{"formula": "tetragonal ZrCu2Al5", "sg": "I4/mmm", "xc": "DFT (r2SCAN)", "middle principal plasma frequency normalised by the highest": 1, "flat-surface solar absorptance [%]": 40, "visible light transmittance of a film 10 nm thick [%]": 16.9, "Q_LSP (−ε′/ε″) at 555 nm": 0.00, "R(555 nm) [%]": 56, "polarised reflectance contrast ΔR at 555 nm [points]": 10}
{"formula": "monoclinic KInCr2O8", "sg": "C2/m", "xc": "DFT (r2SCAN)", "theoretical density [g/cm^3]": 3.31, "energy above the convex hull of competing phases [meV per atom]": -49, "cohesion energy [eV per atom]": 4.68}
{"formula": "CuAl2-type Ta2Ni", "sg": "I4/mcm", "xc": "DFT (r2SCAN)", "theoretical density [g/cm^3]": 15.09, "energy above the convex hull of competing phases [meV per atom]": -58, "cohesion energy [eV per atom]": 7.06, "DOS at the Fermi level [per eV per atom]": 0.84}
{"formula": "orthorhombic Pt6Cu5Sn", "sg": "Immm", "xc": "r²SCAN+rVV10", "average volume per atom [Å^3/atom]": 14.0}
{"formula": "orthorhombic Ba2In2O5", "sg": "Ima2", "xc": "DD-r²SCANH with spin-orbit coupling", "calculated electronic band gap [eV]": 3.09, "experiment": "optical gap 2.94 eV (at an unstated temperature, by diffuse reflectance spectroscopy, on a polycrystal)"}
{"formula": "Ta5Sb4", "sg": "I4/m", "xc": "DFT (r2SCAN)", "formation energy per atom [eV per atom]": -0.21}
{"formula": "tetragonal MgTi4N5", "sg": "I4/m", "case": "wavelength: 633, thickness: 10", "xc": "r²SCAN, from the optical spectrum", "Drude plasma frequency [eV]": 5.10}
{"formula": "Pd5CuIn2", "sg": "P4/mmm", "case": "(100) surface", "xc": "DFT (r2SCAN)", "E_surf [J m-2]": 1.45}
{"formula": "monoclinic Bi3Te2S2", "sg": "C2/m", "xc": "r²SCAN, from the Fermi surface", "mean plasma frequency [eV]": 2.91}
{"formula": "tetragonal LuNi4P2", "sg": "P42/mnm", "xc": "r²SCAN, harmonic", "r2SCAN wavenumber of the lowest Γ-point optical phonon (negative when imaginary) [1/cm]": 98, "r2SCAN wavenumber of the highest optical mode at Γ excluding the non-analytical term [1/cm]": 373, "r2SCAN frequency of the softest cell-doubling mode (imaginary shown as negative) [1/cm]": 72, "frequency of the most unstable phonon mode from r2SCAN (negative, or 0 if all modes are stable) [1/cm]": 0, "highest r2SCAN phonon frequency [1/cm]": 397, "r²SCAN mean phonon frequency [1/cm]": 218}
{"formula": "orthorhombic In5As3S3", "sg": "Pmm2", "xc": "DFT (r2SCAN)", "theoretical density [g/cm^3]": 4.72, "energy above the convex hull of competing phases [meV per atom]": 43, "cohesion energy [eV per atom]": 3.20}
{"formula": "tetragonal Cu3Al3SiSe8", "sg": "P-4", "xc": "hybrid DFT (HSE06)", "magnetic moment per atom [μB per atom]": 0.00}